First-principles data

ScAgTe₂ [P-3m1], Se-for-Te substitution (Se_Te), with 12.5% selenium | PBEsol | calculated HOMO-LUMO gap 0.018 eV
(010)-oriented Sr₂IrGe surface [Amm2], film thickness 11.8 Å | vdW-DF2 | electron work function 3.42 eV
Ca₂Pt₃AlSi₄ [C222], Ni-for-Pt substitution (Ni_Pt) (4-fold site), 1-in-9 replacement | PET-OMat-S (machine-learned potential) | substitution energy E_sub 1.03 eV
ordered AlAs₀.₇₅Sb₀.₂₅ [Cm], S-for-As substitution (S_As) (site 3 of 4), 1-in-12 replacement | r2SCAN | lattice constant a 13.39 Å | b lattice parameter 8.158 Å | lattice parameter c 9.785 Å | mean distance between the dopant and its 4 nearest neighbours 2.496 Å | relative variation of the volume per atom -0.334 %
YNiAu [P21/c] | r2SCAN | lattice constant a 6.093 Å | b lattice parameter 5.310 Å | lattice parameter c 7.438 Å | density 10.23 g/cm³ | mean NN distance 2.573 Å | β (conventional cell) 111.6 °
(11-20)-oriented In₄GaAsSb₄ surface [R3m], film thickness 4.5 Å | r2SCAN | calculated energy band gap 1.38 eV
SrAu₂SiSe₄ [I222] | vdW-DF2 (remark: doubtful: it includes the strain energy of another functional's geometry) | E_form -0.68 eV per atom
Sr₂Zn₂Sb₂O [P6₃/mmc], neutral Li interstitial (Liᵢ), 42-atom supercell, elemental reference states | MACE-MPA-0 (machine-learned potential) | formation energy -0.52 eV
chalcopyrite CuAlSe2 [I-42d], Ru substituting for Al, 1 in 10 | r2SCAN | lattice constant a 5.562 Å | lattice parameter c 11.15 Å | mean distance between the dopant and its 4 nearest neighbours 2.413 Å | relative variation of the volume per atom -0.185 %
ordered MoS₁.₇₅Te₀.₂₅ [Cm], neutral Te-on-S antisite (Te_S) (site 5 of 7), 24-atom supercell, elemental reference states | r2SCAN+D3(BJ) | formation energy 1.21 eV
U₂RuGa₈ [P4/mmm], In-for-Ga substitution (In_Ga) (site 2 of 3), with 3.12% indium | PBEsol (remark: not the ground state) | near-Fermi-level density of states (DOS, window half-width ≈ 0.4 eV) 1.190 states/eV per atom | spin polarisation in the vicinity of the Fermi level 36.52 % | M_tot per cell 13.91 μB | largest on-site spin moment 1.492 μB
Y₅Ni₂As [Fmmm], neutral Y monovacancy (V_Y) (3-fold site), simulation box of 32 atoms | HSEsol | near-Fermi-level density of states (DOS, window half-width ≈ 0.4 eV) 0.622 states/eV per atom
MoNi₇ [Fm-3m], neutral Ni-on-Mo antisite (Ni_Mo), 32-atom supercell, Ni-rich conditions | r2SCAN+rVV10 | formation energy -0.14 eV
Mg13Ag2 [P-1], Li substituting for Ag, 1 in 6 | PBEsol (remark: doubtful) | near-Fermi-level density of states (DOS, window half-width ≈ 0.4 eV) 0.353 states/eV per atom
CsZnInP2 [C2/m], (100) surface, 13.3 Å film | r2SCAN+D3(BJ)-ATM | EA 2.75 eV
InGeTe₃ [P2₁/m] | SOGGA (remark: doubtful: it includes the strain energy of another functional's geometry) | E_form -0.10 eV per atom
In₆Ga₂TeSe₇, Cd-for-In substitution (Cd_In) (site 3 of 6) in a sheet, 1-in-12 replacement | r2SCAN+D3(BJ) | EA 5.59 eV
Ga₃BN₃P [P3m1], neutral Ga monovacancy (V_Ga) (site 1 of 3), simulation box of 32 atoms | r2SCAN+SOC (remark: doubtful: the moment doesn't fit the electron count, so bands are partly filled on this k-mesh) | calculated max. energy gap near EF 0.468 eV | calculated HOMO-LUMO gap 0.000 eV
(010)-oriented Sr₂ZnGa₂ surface [C2/m], film thickness 9.4 Å | HSE12 | near-Fermi-level density of states (DOS, window half-width ≈ 0.2 eV) 0.366 states/eV per atom
AuI [Fddd], Br-for-I substitution (Br_I), 1-in-16 replacement | DD-r2SCANH | calculated max. energy gap near EF 3.162 eV | calculated HOMO-LUMO gap 3.162 eV
thortveitite (Sc₂Si₂O₇) [C2/m], Ru-for-Sc substitution (Ru_Sc), 1-in-8 replacement | DD-RSH-CAM | calculated max. energy gap near EF 5.429 eV | calculated HOMO-LUMO gap 5.429 eV | M_tot per cell 1 μB | largest on-site spin moment 0.782 μB
(11-20)-oriented BaAuO₂ surface [P6₃/mmc], film thickness 4.2 Å | WC (remark: doubtful: a missing or small moment may come from starting with too little spin, or none) | near-Fermi-level density of states (DOS, window half-width ≈ 0.2 eV) 1.694 states/eV per atom
(001)-oriented ZrPtGa₂ surface [Pnma], film thickness 19.7 Å | HSE12 | near-Fermi-level density of states (DOS, window half-width ≈ 0.2 eV) 0.279 states/eV per atom
L12 NbRu₃, Ge-for-Nb substitution (Ge_Nb), with 12.5% germanium | PBEsol | near-Fermi-level density of states (DOS, window half-width ≈ 0.4 eV) 1.095 states/eV per atom
Hf₅ZrTi₂N₄ [P1], B-for-N substitution (B_N) (next to 3 Hf, 2 Ti and 1 Zr), 1-in-12 replacement | HSE06 | near-Fermi-level density of states (DOS, window half-width ≈ 0.4 eV) 0.328 states/eV per atom
ZrRh26 [Fm-3m] | TM | near-Fermi-level density of states (DOS, window half-width ≈ 0.4 eV) 1.323 states/eV per atom
Ag₃AuSb₄Te₄ [Cm] | PBEsol | near-Fermi-level density of states (DOS, window half-width ≈ 0.4 eV) 0.311 states/eV per atom | highest zone-center phonon frequency of the computed cell 189.3 1/cm | ΔE_mix vs. C2/m AgSbTe and C2/m AuSbTe 4.332 meV/atom
CuGeO₃ [C2/m] | r2SCAN+D3(BJ) (remark: not the ground state) | V/N 11.3 Å3/atom; vs experimental value: CuGeO3 (Pmma): volume = 11.98 Å³/atom (diffraction)
TiCo₂Al, (100) thin film, roughly 9 angstroms thick, using the ordered phase's crystallographic axes | vdW-DF-C09 (remark: doubtful: the cells may be in different spin or electronic states, so their differences needn't come from the stated change) | electron work function 4.08 eV
chalcopyrite CuBS₂, Se-for-S substitution (Se_S), 1-in-16 replacement | PBEsol | substitution energy E_sub 0.69 eV
CuV₂F₁₂ [P-1], 2D form, 2 layers thick | HSE06+D3(BJ) | ionization potential (IP) 10.17 eV
SrHg2InSb [C2/m] | r2SCAN+rVV10 (remark: doubtful: it includes the strain energy of another functional's geometry) | E_form -0.45 eV per atom